Simulation summary

compound & space group & case & theory & remark & result & measured \\
\hline
SnSi₄Ge₅ & I-4m2, #119 & - & GFN1-xTB (tight binding) & doubtful: the gap is so narrow that the bands may be inverted & conduction-band effective mass 0.24 mₑ & - \\
ScAlN₂ & P4/mmm, #123 & - & DFT-LDA & - & single-crystal elastic constant C33 434.3 GPa; single-crystal elastic constant C44 207.6 GPa & - \\
GeSb₂Se₄ & R3m, #160 & - & PET-OMAD-S (machine-learned potential) & doubtful: it includes the strain energy of another functional's geometry & formation enthalpy -0.23 eV per atom & - \\
HfZrN₂ & P-6m2, #187 & - & DFT (PBEsol) & doubtful & Fermi velocity averaged over the Fermi surface 4.778 10⁵ m/s & - \\
CoCu2Ni & P3m1 & - & PET-OMat-S (machine-learned potential) & - & Voigt–Reuss–Hill shear modulus 65.23 GPa; Hill Young's modulus EH 173.2 GPa; single-crystal elastic constant C11 271.9 GPa; single-crystal elastic constant C12 138.9 GPa; single-crystal elastic constant C13 97.52 GPa; single-crystal elastic constant C33 296.0 GPa & - \\
ZrTi₃N₄ & Cmmm, #65 & under biaxial strain of +0.8% in the (001) plane & r2SCAN meta-GGA & - & calculated band gap 0.00 eV & - \\
Sr₃VO₅ & I4/mcm, #140 & - & PBE+U & - & volume 15.5 Å³ per atom & - \\
rock-salt ZrN & Fm-3m, #225 & - & DFT (PBE) & - & single-crystal elastic constant C44 116.1 GPa; Voigt-Reuss-Hill Poisson ratio ν_VRH 0.255; longitudinal sound velocity vl (polycrystalline) 7.906 km s⁻¹; isotropic aggregate VS 4.535 km s⁻¹; Debye temperature from elastic constants 650.3 K & C44 138 GPa (295 K, neutron scattering), Poisson's ratio 0.25, Debye temperature 515 K (B1, calorimetric, computed per mole of metal atoms only, low-temperature specific heat) \\
Ba₂ZrTiO₆ & Pmm2, #25 & under biaxial strain of -0.5% in the (010) plane & DFT (PBE) & - & lattice constant a 4.118 Å; cell parameter along the b axis 8.205 Å; c 4.194 Å; mass density 5.973 g/cc; average nearest-neighbor distance ⟨dNN⟩ 2.150 Å; shortest bond length from Ti to its first coordination sphere 1.823 Å & - \\
Sc2O3 & Pna21 & - & DFT (PBEsol) & - & formation enthalpy -3.55 eV per atom & Sc2O3 (Ia-3): formation enthalpy -1918.8 kJ/mol (298 K) \\
TaWCN & Pmm2, #25 & uniaxial strain ε = -1.5% along [001] & DFT (PBE) & - & volume 10.7 Å³ per atom & - \\
Ca₂CuFeO₄ & P4/mmm, #123 & under biaxial strain of +2.4% in the (001) plane & SevenNet-l3i5 (machine-learned potential) & - & volume 12.9 Å³ per atom & - \\